Calculated properties

According to r2SCAN meta-GGA, Y3Pd2 (C2/m) has a maximum magnetic moment on an individual atom of 0.12 μ_B, a μ_0M_s of 0.05 T, a magnitude of the spin polarization at the Fermi level of 8 % and an E(lowest non-FM order) − E(FM) of 45 meV per magnetic atom. At the r2SCAN meta-GGA level, GdCrRu4Si3 (P4/nmm) shows a maximum magnetic moment on an individual atom of 7.07 μ_B, a μ_0M_s of 0.00 T, a magnitude of the spin polarization at the Fermi level of 0.0 % and an E(lowest non-FM order) − E(FM) of -26 meV per magnetic atom. At the r2SCAN meta-GGA level, TiFe3 (Pm-3m) shows a maximum magnetic moment on an individual atom of 2.49 μ_B, a μ_0M_s of 1.35 T and a magnitude of the spin polarization at the Fermi level of 93 %. At the r2SCAN meta-GGA level, YSc2UO6 (Pmc2_1) shows a maximum magnetic moment on an individual atom of 2.24 μ_B, a μ_0M_s of 0.00 T and an E(lowest non-FM order) − E(FM) of -10 meV per magnetic atom. According to r2SCAN meta-GGA, paramelaconite (Cu4O3) has a maximum magnetic moment on an individual atom of 0.57 μ_B, a μ_0M_s of 0.00 T and an E(lowest non-FM order) − E(FM) of -31 meV per magnetic atom. Experiment gives it an ordered moment of 0.46 μB (single crystal, for Cu, single-crystal neutron diffraction). According to r2SCAN meta-GGA, FeScO3 (P63cm) has a maximum magnetic moment on an individual atom of 3.68 μ_B, a μ_0M_s of 0.00 T and an E(lowest non-FM order) − E(FM) of -267 meV per magnetic atom. In the lab, FeScO3 (R3c) shows an ordered moment of 3.71 μB (for Fe, 5 K, neutron powder diffraction). According to DFT (PBE), cobalt metastannate (R-3) has a maximum magnetic moment on an individual atom of 2.47 μ_B, a μ_0M_s of 0.00 T, a magnitude of the spin polarization at the Fermi level of 0.0 % and an E(lowest non-FM order) − E(FM) of -11 meV per magnetic atom. According to r²SCAN+U, Co5O8 (C2) has a maximum magnetic moment on an individual atom of 2.46 μ_B, a μ_0M_s of 0.00 T and an E(lowest non-FM order) − E(FM) of -9 meV per magnetic atom. According to r2SCAN meta-GGA, HfFe2Ge2 (Pbcm) has a maximum magnetic moment on an individual atom of 2.51 μ_B, a μ_0M_s of 0.00 T, a magnitude of the spin polarization at the Fermi level of 0.0 % and an E(lowest non-FM order) − E(FM) of -107 meV per magnetic atom. At the r²SCANh level, AlWO4 (C2/m) shows a maximum magnetic moment on an individual atom of 0.35 μ_B, a μ_0M_s of 0.00 T and an E(lowest non-FM order) − E(FM) of -13.7 meV per magnetic atom. At the r²SCAN+U level, MnB2O4 (C2221) shows a maximum magnetic moment on an individual atom of 4.14 μ_B and a μ_0M_s of 0.00 T. At the r²SCAN+rVV10 level, RbNaNi2F6 (P4/mmm) shows a maximum magnetic moment on an individual atom of 1.66 μ_B, a μ_0M_s of 0.00 T and an E(lowest non-FM order) − E(FM) of -120 meV per magnetic atom. At the r2SCAN meta-GGA level, K3CuO3 (P6_3/m) shows a maximum magnetic moment on an individual atom of 0.77 μ_B and a μ_0M_s of 0.17 T. At the DFT (PBE) level, Cr2S3 (Fddd) shows a maximum magnetic moment on an individual atom of 2.61 μ_B, a μ_0M_s of 0.00 T and an E(lowest non-FM order) − E(FM) of -36 meV per magnetic atom. Experiment gives Cr2S3 (β, R-3) an ordered moment of 1.36 μB (for Cr, 4.2 K, Cr II site). At the r²SCAN+U level, tetragonal RbCrF3 perovskite shows a maximum magnetic moment on an individual atom of 3.10 μ_B, a μ_0M_s of 0.00 T and an E(lowest non-FM order) − E(FM) of -4 meV per magnetic atom. According to r2SCAN meta-GGA, LiTcNF5 (P-1) has a maximum magnetic moment on an individual atom of 1.47 μ_B, a μ_0M_s of 0.00 T and an E(lowest non-FM order) − E(FM) of -33.8 meV per magnetic atom. According to PBE+U, Cs2NiF5 (P4/mmm) has a maximum magnetic moment on an individual atom of 1.03 μ_B, a μ_0M_s of 0.00 T and an E(lowest non-FM order) − E(FM) of -42 meV per magnetic atom. At the r2SCAN meta-GGA level, NiAs-type CoSe (P63/mmc) shows a maximum magnetic moment on an individual atom of 1.54 μ_B, a μ_0M_s of 0.53 T, a magnitude of the spin polarization at the Fermi level of 6 % and an E(lowest non-FM order) − E(FM) of 13 meV per magnetic atom. At the r2SCAN meta-GGA level, Tm6AuBi2 (P-62m) (remark: 4f moments left out) shows a maximum magnetic moment on an individual atom of 0.34 μ_B, a μ_0M_s of 0.21 T, a magnitude of the spin polarization at the Fermi level of 16 % and an E(lowest non-FM order) − E(FM) of 34 meV per magnetic atom. According to r2SCAN meta-GGA, Ba3NiPuO6 (R-3c) (remark: the magnetic order is undecided) has a maximum magnetic moment on an individual atom of 3.50 μ_B and a μ_0M_s of 0.39 T. At the r2SCAN meta-GGA level, CrHfF6 (I4/mmm) shows a maximum magnetic moment on an individual atom of 3.15 μ_B, a μ_0M_s of 0.00 T and an E(lowest non-FM order) − E(FM) of -1 meV per magnetic atom. At the r²SCAN+U+rVV10 level, vanadium monoxide (Amm2) shows a maximum magnetic moment on an individual atom of 2.12 μ_B, a μ_0M_s of 0.00 T and an E(lowest non-FM order) − E(FM) of -443 meV per magnetic atom. At the r2SCAN meta-GGA level, NiFeVO5 (C2/c) shows a maximum magnetic moment on an individual atom of 3.80 μ_B, a μ_0M_s of 0.00 T and an E(lowest non-FM order) − E(FM) of -122 meV per magnetic atom. According to r²SCAN+U, MnV2O5 (Cmcm) has a maximum magnetic moment on an individual atom of 3.94 μ_B, a μ_0M_s of 0.00 T and an E(lowest non-FM order) − E(FM) of -12.4 meV per magnetic atom.